Computed values

A neutral Si-site vacancy (VSi) in sinoite (N<sub>2</sub>OSi<sub>2</sub>) (supercell of 30 atoms) was studied in PBE+D3, where its theoretical widest DOS gap near the Fermi level E<sub>F</sub> equals 4.136 eV and its theoretical ε(lowest unoccupied) − ε(highest occupied) equals 0.219 eV.

A (001)-oriented surface of titanium tantalum nitride (TiTa<sub>2</sub>N<sub>3</sub>) in I4/mmm, #139 (19.5 Å thick layer) was studied in DFT (PBEsol), where its surface formation energy equals 1.2 J m⁻².

Within LDA (VWN), an atomically thin sheet of 1T-Se<sub>2</sub>Ti in P-3m1, #164 (layer count 3) is found to have a density of electronic states g(E) within roughly 0.2 eV on either side of the Fermi level of 0.311 states/eV per atom.

Within DFT (r2SCAN), the (001) surface of rock-salt NbC in Fm-3m (11.2 Å film) is found to have a density of electronic states g(E) within roughly 0.2 eV on either side of the Fermi level of 0.339 states/eV per atom.

Within DFT (PBE), lithium copper phosphide (LiCu<sub>2</sub>P<sub>2</sub>) in I4/mmm, #139 is found to have a length of lattice vector a of 3.899 Å and a lattice constant c of 9.534 Å. Experiment gives LiCu2P2 (I4/mmm) a = 3.887, c = 9.55 Å (diffraction).

Within DFT (PBEsol), YGa2N3 in Cmc21 is found to have a volumetric mass density of 5.715 g cm⁻³, a mean nearest-neighbour distance of 1.995 Å, a length of lattice vector a of 10.25 Å, a b-axis length of 5.874 Å, a lattice constant c of 5.221 Å and a mean interatomic distance between gallium and its 4 nearest neighbouring atoms of 1.951 Å.

hexagonal delafossite CuO<sub>2</sub>Sc was studied in DFT (PBEsol), where its ΔH<sub>f</sub> equals -2.4 eV atom⁻¹.

A (010)-oriented surface of titanium palladium silicide (TiPdSi<sub>2</sub>) in Pmc2<sub>1</sub>, #26 (9.5 Å thick layer) was studied in DFT (r2SCAN), where its surface formation energy equals 1.4 J m⁻².